Simulation summary

NaZrPO5 (C2/c), +3.6% biaxial strain in the (001) plane, other dimensions held by r²SCAN (remark: doubtful) => average electron effective mass 1.64 mₑ
CrV<sub>2</sub>WN<sub>4</sub> (P-6m2, no. 187), ordered P-6m2 structure with 9% unlike-atom pairs by GGA-PBEsol => formation enthalpy -0.97 eV atom⁻¹
Zn<sub>2</sub>GeO<sub>4</sub> (I-42d, no. 122), P = 2.5 GPa by HSE => calculated band gap 3.94 eV [expt.: Zn2GeO4 (willemite, R-3) at ambient pressure: band gap = 4.6 eV]
Ba<sub>2</sub>Ni<sub>4</sub>Sn<sub>3</sub>Bi (P-4m2, no. 115) by GGA-PBEsol => formation enthalpy -0.38 eV atom⁻¹
ordered Zr<sub>0.5</sub>Ti<sub>0.5</sub>S<sub>2</sub> (P2/m, no. 10), (100) in-plane biaxial strain of +3%, no out-of-plane cell relaxation by M08-SO => calculated minimum direct energy gap 3.982 eV
MgVN<sub>2</sub> (P6<sub>3</sub>/mmc, no. 194), lattice fixed to that of MgMoN<sub>2</sub> by LDA => mean density of states in a window of roughly ±0.2 eV centred on E<sub>F</sub> 0.533 states/eV per atom, DOS spin polarization near E<sub>F</sub> -22.03 %, max. atomic spin moment m<sub>s</sub> 0.445 μB
AgCuHgGeS<sub>4</sub> (I-4, no. 82) by HSE => formation enthalpy -0.34 eV atom⁻¹
AgAuN<sub>2</sub>O<sub>6</sub> (P2, no. 3) by HSE => calculated band gap 2.52 eV
MoCrSb4 (Cm), +1.2% biaxial strain in the (001) plane by r²SCAN => calculated band gap 0.00 eV
RuCo<sub>3</sub>GeSi<sub>3</sub> (R3, no. 146) by AM05 (remark: doubtful: the smearing may have much effect on the result) => magnetization M 0.00 Bohr magnetons per atom
Sc<sub>2</sub>FeIr<sub>2</sub>CoAl<sub>2</sub> (P-4m2, no. 115) by HSE => magnetization M 0.16 Bohr magnetons per atom
ScNi (Pm-3m, no. 221) by PET-OMAD-S (machine-learned potential) (remark: without LO-TO splitting) => highest phonon wavenumber at q = 0 (without LO–TO splitting) 201 cm⁻¹
MgGa (C2/m, no. 12), +1.6% [001] uniaxial strain, lateral dimensions fixed by r²SCAN => average nearest-neighbor distance ⟨d<sub>NN</sub>⟩ 2.855 Å, shortest bond length from Mg to its first coordination sphere 2.890 Å, maximum first-shell bond length around magnesium 3.319 Å
Fe<sub>4</sub>IrCoGe<sub>2</sub> (P-4m2, no. 115) by HISS => mean density of states in a window of roughly ±0.2 eV centred on E<sub>F</sub> 0.325 states/eV per atom, DOS spin polarization near E<sub>F</sub> -17.85 %, max. atomic spin moment m<sub>s</sub> 3.221 μB
CuGaSnSe<sub>4</sub> (I-4, no. 82), (001) plane strained biaxially by +1% by HSE => calculated band gap 1.60 eV [expt.: unstrained CuGaSnSe4 (tetragonal): band gap = 1.42 eV]
CuAlSe<sub>2</sub> (Pmm2, no. 25) by HSE => calculated band gap 1.92 eV [expt.: CuAlSe2 (I-42d): band gap = 2.74 eV (single crystal, 77 K, photoreflectance A exciton)]
Fe2YO (Imma), -1.5% uniaxial strain along [010], other dimensions held by GGA-PBEsol (remark: doubtful) => strain energy per atom 5.072 meV atom⁻¹
Mg<sub>2</sub>Mo<sub>4</sub>NiRh<sub>5</sub> (I4/mmm, no. 139) by r²SCAN => mean density of states in a window of roughly ±0.4 eV centred on E<sub>F</sub> 0.636 states/eV per atom
YFeC<sub>2</sub> (Cc, no. 9) by LDA => mean atomic volume 11.5 Å³ per atom
CsBiSe<sub>2</sub> (R3m, no. 160) by HSE => calculated band gap 1.54 eV
BeCu2I4 (I-42m) by GFN1-xTB (tight binding) => mean atomic volume 30.5 Å³ per atom
Mg2Hg2ZnTe5 (I-4m2) by vdW-DF-C09 => average electron effective mass 0.07 mₑ
In3Ga3PSb5 (Pmm2) by r²SCAN (remark: doubtful) => optical reflectance for 589 nm light 70.91 %, n(589 nm) 2.989, optical extinction coefficient at a wavelength of 589 nm 5.019, n(193 nm) 0.608
TiW2Al5 (P4/mmm) by r²SCAN => mean atomic volume 15.1 Å³ per atom